Computed values

| Compound | Symmetry | Case | Method | Mean atomic volume [Å³ per atom] | measured |
|---|---|---|---|---|---|
| F6 Ti1 Tl3 | Fm3̄m, cubic | - | SevenNet-l3i5 (machine-learned potential) | 20.2 | - |
| zinc-blende GaP | F-43m | -2% uniaxial strain along [110] | PBE+D3 | 20.2 | unstrained GaP (F-43m): volume 20.24 Å³/atom (diffraction) |
| L12 CoPd₃ | - | - | MACE-MPA-0 (machine-learned potential) | 14.6 | - |
| ordered Hf₀.₅Zr₀.₅O₂ | Cmmm, orthorhombic | +3% axial strain in the [100] direction | WC | 12.9 | - |
| O1 Zn1 | F4̄3m, cubic | - | PBEsol+D3 | 11.7 | O1 Zn1 (P63mc): volume 11.90 Å³/atom (293 K, diffraction) |
| Sr2TiRuO6 | P4/mmm | - | vdW-DF-cx | 11.9 | - |
| Heusler Ni2MnSn | Fm-3m | - | DFT (PBE) | 13.9 | volume 13.85 Å³/atom (diffraction) |
| ordered SnZr₀.₅Ti₀.₅O₃ | Pmm2, orthorhombic | +1.5% axial strain in the [010] direction | DFT (r2SCAN) | 13.8 | - |
| Cu3 Si1 | P6̄m2, hexagonal | - | RPBE | 12.8 | - |
| ordered Cd₀.₅Zn₀.₅Se₀.₂₅S₀.₂₅Te₀.₅ | P3m1, trigonal | - | PET-OMat-S (machine-learned potential) | 28.8 | - |
| Ag1 Au1 Mg6 | P4/mmm, tetragonal | ordering with P4/mmm symmetry, 33% of pairs unlike | MACE-MPA-0 (machine-learned potential) | 19.7 | - |
| Zr3VO8 | Pm-3m | at 4 GPa | DFT (PBEsol) | 10.2 | - |
| La1 O4 Ta1 | P4̄m2, tetragonal | - | DFT (r2SCAN) | 12.5 | La1 O4 Ta1 (Cmc21): volume 13.63 Å³/atom (diffraction) |
| fluorite ZrO₂ | - | under 16 GPa | PET-OMAD-S (machine-learned potential) | 10.2 | ZrO2 (Fm-3m) at ambient pressure: volume 11.34 Å³/atom (diffraction) |
| Ag2 Na1 P1 S4 | I4̄, tetragonal | - | PBE+D4 | 22.3 | - |
| As1 B1 | P6̄m2, hexagonal | - | DFT-LDA | 17.6 | As1 B1 (F-43m): volume 13.63 Å³/atom (diffraction) |
| ordered Hf₀.₂₅Zr₀.₅Ti₀.₂₅O₂ | Pmm2, orthorhombic | under 5 GPa | DFT-LDA | 10.1 | - |
| ordered PbSn₄Se₂.₅Te₂.₅ | Cm, monoclinic | - | PET-MAD-S 1.6 (machine-learned potential) | 30.8 | - |
| C1 Si1 | P6̄m2, hexagonal | - | GFN1-xTB (tight binding) | 9.8 | C1 Si1 (R3m): volume 10.33 Å³/atom (diffraction) |
| TaNbC2 | P-6m2 | -0.8% biaxial strain in the (0001) plane | revPBE | 13.1 | - |
| Ge1 Sb2 Se4 | R3̄m, rhombohedral | - | rev-vdW-DF2 | 24.5 | - |
| PbCaZrSnO6 | F-43m | - | MACE-MPA-0 (machine-learned potential) | 14.2 | - |
| zinc-blende CdTe | - | under 4 GPa | SevenNet-l3i5 (machine-learned potential) | 33.2 | CdTe (F-43m) at ambient pressure: volume 34.01 Å³/atom (diffraction) |
| Al2 Ga3 In1 Sb6 | P3m1, trigonal | - | DFT (PBEsol) | 29.7 | - |
| Co1 Fe1 Ni2 | P4mm, tetragonal | +2% axial strain in the [001] direction | MACE-MPA-0 (machine-learned potential) | 11.3 | - |
| As1 Ca1 Cd1 I1 | Pmm2, orthorhombic | +2% axial strain in the [001] direction | PBE+D4 | 37.9 | - |
| Al1 As2 Cl2 Nb1 | P2/m, monoclinic | under 2 GPa | PBE+D3(BJ) | 19.2 | - |
| EuGe2-type BaSi₂ | - | - | PW91 | 26.0 | volume 25.20 Å³/atom (diffraction) |
| ordered Li₃Cd₀.₅Zn₀.₅ | R3̄m, rhombohedral | (0001) biaxial strain, ε = -3.6% | TPSS | 16.4 | - |
| ordered CoGe₀.₂₅Si₀.₇₅ | R3, rhombohedral | (0001) biaxial strain, ε = -2.25% | PET-OMAD-S (machine-learned potential) | 10.6 | - |
| bixbyite Y₂O₃ | - | - | MACE-MPA-0 (machine-learned potential) | 15.3 | volume 14.87 Å³/atom (diffraction) |
| F2 H1 K1 | I4/mcm, tetragonal | +0.75% axial strain in the [100] direction | PET-OMat-S+D3(BJ) (machine-learned potential) | 13.7 | unstrained F2 H1 K1 (I4/mcm): volume 13.68 Å³/atom (diffraction) |